orthorhombic InLa3Mg2 (space group #65) by MACE-MPA-0 (machine-learned potential) -> G_Hill 20.79 GPa, Hill Young's modulus EH 53.46 GPa, ν_VRH 0.286, polycrystalline longitudinal elastic wave velocity vl 3.656 km s⁻¹, polycrystalline transverse sound velocity 2.002 km s⁻¹, Debye temperature (elastic) 211.7 K
tetragonal Pd7Mn (space group #139) by GGA-PBEsol -> volume 14 Å3/atom
YReFe4 (space group F-43m) by MACE-MPA-0 (machine-learned potential) -> volume 14 Å3/atom
hexagonal SnAg3 (space group #194) by TM -> near-Fermi-level density of states (DOS, window half-width ≈ 0.2 eV) 0.280 states/eV per atom
orthorhombic Ti3HfSiC2 (space group #63) by PET-MAD-S 1.6 (machine-learned potential) -> ΔEf -0.9 eV/atom
rhombohedral Ga3In3PAs5 (space group #146), under uniaxial strain of -0.5% in the [0001] direction by GGA-PBEsol -> ΔE vs. the undeformed cell 0.254 meV atom⁻¹, σ_uniaxial (tensile > 0) -0.603 GPa
tetragonal GaNbZr (space group #139), under uniaxial strain of +3% in the [110] direction by r2SCAN meta-GGA -> near-Fermi-level density of states (DOS, window half-width ≈ 0.2 eV) 0.840 states/eV per atom, ΔE vs. the undeformed cell 12.22 meV atom⁻¹, σ_uniaxial (tensile > 0) 7.034 GPa
rock-salt AlN by MN12-L -> electron effective mass m* 0.36 m_0
tetragonal GaCo2Fe (space group #123) by GGA-PBEsol -> volumetric mass density 9.010 g/cm^3, average nearest-neighbor distance 2.443 angstrom, length of lattice vector a 3.943 angstrom, lattice constant c 2.885 angstrom, mean bond length between the Co site and its 12 nearest neighbours 2.558 angstrom
rhombohedral Ag6AsPS6 (space group #146), at 0.5 GPa by r2SCAN meta-GGA -> computed energy gap 1.4 eV
rhombohedral COS (space group #160), +2% biaxial strain parallel to (10-10), zero out-of-plane strain by r²SCAN+rVV10 -> computed min. direct gap 5.169 eV
Co4ZnSi3 (space group R3), -2.4% biaxial strain in the (0001) plane by r2SCAN meta-GGA (remark: doubtful) -> ΔE vs. the undeformed cell 18.06 meV atom⁻¹
rhombohedral Ni6Ti7 (space group #166), +1.5% biaxial strain parallel to (0001), zero out-of-plane strain by r2SCAN meta-GGA -> near-Fermi-level density of states (DOS, window half-width ≈ 0.4 eV) 1.201 states/eV per atom, ΔE vs. the undeformed cell 7.370 meV atom⁻¹, average in-plane stress (σxx + σyy)/2 (tensile > 0) 5.434 GPa
tetragonal W4VGe3 (space group #140), +1.5% biaxial strain parallel to (001) by r2SCAN meta-GGA -> out-of-plane strain normal to (001) -1.153 %
tetragonal VTaCu6Te8 (space group #115) by TASK -> harmonic average of the effective mass of holes over crystal directions 0.480 m_0
MnB (space group Cmcm) by r²SCAN+SOC -> magnetization M 1.0 μB/atom; vs experiment: saturation moment per atom 0.77 μB (10 K, vibrating-sample magnetometry)
trigonal ordered Mg0.5Hg0.5S (space group #156) by GGA-PBEsol -> computed min. direct gap 0.739 eV
cubic NiTa3 (space group #223) by r2SCAN meta-GGA -> volume 16 Å3/atom
monoclinic Ga2NiP3 (space group #8) by r2SCAN meta-GGA -> reflectance at 589 nm 49.41 %, 589 nm refractive index 1.378, optical extinction coefficient at a wavelength of 589 nm 2.289, 193 nm refractive index 1.686, optical extinction coefficient at a wavelength of 193 nm 2.406
hexagonal Pt5Mo (space group #189) by HSE06 hybrid DFT (remark: doubtful: it includes the strain energy of another functional's geometry) -> ΔEf -0.2 eV/atom
monoclinic Ge2SnO4 (space group #12) by r²SCANh -> computed min. direct gap 3.367 eV
C2N2S2Se (space group Pnma), at 1 GPa by PBE0-1/3 -> computed min. direct gap 4.783 eV
cubic BiScCaRaO6 (space group #216) by GGA-PBEsol -> computed energy gap 2.0 eV
rhombohedral SbAlPAs (space group #160) by HSEsol -> near-Fermi-level density of states (DOS, window half-width ≈ 0.2 eV) 0.250 states/eV per atom, Fermi-surface average of vF 12.25 10⁵ m/s